With r2SCAN, we obtain for Sc6SnAs2Te3 (C2/m) a cell volume per atom of 23.9 Å^3/atom.

Calculations on BaY2S3 (P-3m1) with r2SCAN yield a cell volume per atom of 24.2 Å^3/atom.

Calculations on Li₂CoF₅ (C2/c) with r²SCAN+U yield a cell volume per atom of 10.2 Å^3/atom.

With r2SCAN, we obtain for Y₈Si₅As (I4̄) a cell volume per atom of 24.1 Å^3/atom.

With r2SCAN, we obtain for Nb₂Cr₄Si₅ (Ibam) a cell volume per atom of 13.1 Å^3/atom.

With r2SCAN, we obtain for AgCu(SO₄)₂ (R3̄) a cell volume per atom of 11.4 Å^3/atom.

Calculations on LiNpF₆ (C2/m) with r²SCAN+U yield a cell volume per atom of 15.4 Å^3/atom.

Calculations on Ba₂PtAg (P2₁/m) with r2SCAN yield a cell volume per atom of 32.4 Å^3/atom.

Calculations on YAu2 (I4/mmm) with r2SCAN yield a cell volume per atom of 20.9 Å^3/atom.

With r2SCAN, we obtain for Ba3Au3Zn (C2/m) a cell volume per atom of 31.4 Å^3/atom.

In the lab, AgAsSe2 (R-3m) shows a volume of 22.54 Å³/atom (diffraction). Calculations on AgAsSe2 (R-3) with r²SCAN+rVV10 yield a cell volume per atom of 23.9 Å^3/atom.

Calculations on Y₂SnS₄ (C2/m) with r²SCAN+rVV10 yield a cell volume per atom of 26.1 Å^3/atom.

With r2SCAN, we obtain for Sr₂Pd₆GaSi (C2/m) a cell volume per atom of 20.4 Å^3/atom.

With r2SCAN, we obtain for Li4Sn3S8 (R-3m) a cell volume per atom of 20.3 Å^3/atom.

Calculations on Ru₃Sn₂S₂ (R3̄m) with r2SCAN yield a cell volume per atom of 17.6 Å^3/atom.

With r2SCAN, we obtain for PbGeSbO6 (P-31c) a cell volume per atom of 12.6 Å^3/atom.

With r2SCAN, we obtain for Y₃AsO₆ (Cmc2₁) a cell volume per atom of 14.2 Å^3/atom.

Calculations on Cr₃Al₂B₂ (Cmmm) with r2SCAN yield a cell volume per atom of 10.8 Å^3/atom.

As measured, LaPdIn2 (Cmcm) has a volume of 23.24 Å³/atom (diffraction). Calculations on LaPdIn₂ (Cmcm) with r2SCAN yield a cell volume per atom of 23.9 Å^3/atom.

Calculations on Sc₂NiRu (P4/mmm) with r2SCAN yield a cell volume per atom of 15.9 Å^3/atom.

With r2SCAN, we obtain for Y₃Ru₂Ga₃ (Cmcm) a cell volume per atom of 20.2 Å^3/atom.

With r²SCAN+rVV10, we obtain for CsCrSnS4 (Pm) a cell volume per atom of 26.7 Å^3/atom.

With r2SCAN, we obtain for Ba2Mg3 (Fdd2) a cell volume per atom of 39.5 Å^3/atom.

With r2SCAN, we obtain for NbW₃Fe₈ (P3m1) a cell volume per atom of 13.1 Å^3/atom.